First-principles data

| Compound | Space group | Case | Theory | Remark | Result | measured |
|---|---|---|---|---|---|---|
| PbGeSSe | Pmn21 | (100) surface, 6.0 Å film | revPBE | doubtful: the cell's symmetry or starting geometry may have kept it from a lower structure | ionization energy 4.25 eV | - |
| ordered Sc0.5Ga0.5N | No. 31 | (1 0 0) slab, film 8.3 angstroms in thickness | DFT-PBEsol | - | average nearest-neighbor distance 1.939 angstrom; film thickness measured between the outermost atomic centers 6.922 angstrom; minimum distance between any two atoms 1.857 angstrom | - |
| fergusonite YNbO4 | C2/c | - | DFT-r2SCAN | - | volume per atom 12.3 Å3/atom | volume = 12.36 Å³/atom (diffraction) |
| ordered PdTe1.25Se0.75 | No. 146 | - | PET-OMAD-S (machine-learned potential) | - | volume per atom 22.1 Å3/atom | - |
| NbW3S4Se4 | R3m | sheet, 1 layer | DFT (LDA) | doubtful | work function Φ 5.47 eV | - |
| Be2YNbSi2 | P-3m1 | neutral Y vacancy, 24-atom cell | DFT-r2SCAN | - | density of states within about 0.4 eV of the Fermi energy 0.297 states/eV per atom | - |
| NiFe2O3 | No. 139 | (0 0 1) slab, film 13.0 angstroms in thickness | DFT-PBE | - | surface energy γ 0.11 J/m² | - |
| tungsten diphosphide (WP2) | No. 187 | - | DFT-PBEsol | - | volume per atom 16.2 Å3/atom | WP2 (Cmc21): volume = 14.64 Å³/atom (diffraction) |
| Ni3Pt2 | No. 12 | (0 0 1) slab, film 4.1 angstroms in thickness | DFT-PBEsol | - | work function Φ 5.05 eV | - |
| SnPtS2Se2 | C2/m | sheet, 2 layers | PBE+D3(BJ) | - | electron affinity (EA) 4.82 eV | - |
| 3R-tantalum(IV) selenide | No. 160 | sheet, 1L | DFT-PBEsol | - | work function Φ 5.44 eV | TaSe2 (P63/mmc): work function = 5.5 eV (film, 4 layers, in-situ ultraviolet photoemission) |
| potassium hexafluorobismuthate(V) (KBiF6) | No. 206 | Cs-for-K substitution (Cs(K)), 1 out of 4 | PBE0@PBE | doubtful | theoretical max. energy gap near EF 5.800 eV | - |
| CuCoTiO4 | Imma | neutral Co-on-Ti antisite, 28-atom cell | DFT-PBEsol | - | net magnetic moment of the simulation cell (spin only) 0.999 Bohr magnetons; largest single-site spin moment (m_max) 0.136 Bohr magnetons | - |
| HfCdCl6 | No. 146 | - | PBE+D3(BJ) | - | C33 21.01 GPa; C44 4.80 GPa; νH 0.282 | - |
| ScAlPAs | Pmn21 | (100) surface, 8.2 Å film | DFT-r2SCAN | doubtful: it includes the strain energy of another functional's geometry | surface energy γ 0.55 J/m² | - |
| ordered Al0.5Ga0.5N | No. 166 | neutral Al-site vacancy (V(Al)), 52 atoms per supercell | DFT-r2SCAN | - | mean outward relaxation of the nearest neighbours around the defect 0.146 angstrom; largest host-atom relaxation distance 0.147 angstrom | - |